La$_{4}$TeSe$_{3}$At$_{4}$ (space group Cm)
functional: r2SCAN+D3(BJ)
mean atomic volume: 40.1 Å3/atom

NaCaIrH$_{6}$ (space group F-43m)
functional: PBEsol
mean atomic volume: 10.1 Å3/atom

Zr$_{2}$MoAu (space group Fm-3m)
functional: LDA
mean atomic volume: 18.1 Å3/atom

Ruddlesden-Popper Ba$_{2}$ZrO$_{4}$
functional: PET-MAD-S 1.6 (machine-learned potential)
mean atomic volume: 16.9 Å3/atom
experiment: volume 17.16 Å³/atom (diffraction)

SnSi$_{3}$ (space group Cmcm)
functional: r²SCAN
mean atomic volume: 23.4 Å3/atom

Sc4Ag4Al3In (space group Imm2)
functional: r²SCAN
mean atomic volume: 19.3 Å3/atom

SrLaPd$_{2}$As$_{2}$ (space group P-3m1)
functional: vdW-DF3-opt2
mean atomic volume: 22.9 Å3/atom

V3Nb (space group P4/mmm)
functional: r²SCAN
mean atomic volume: 14.5 Å3/atom

NaAuO$_{2}$ (space group Cmcm)
functional: PBEsol+D3(BJ)
mean atomic volume: 14.1 Å3/atom

BaAuGe$_{3}$ (space group I4mm)
functional: PBEsol
mean atomic volume: 22.1 Å3/atom

NaBaScWO6 (space group F-43m)
functional: MACE-MPA-0 (machine-learned potential)
mean atomic volume: 13.6 Å3/atom

Sn$_{6}$AsP$_{5}$ (space group Cm)
functional: SCAN+rVV10
mean atomic volume: 26.0 Å3/atom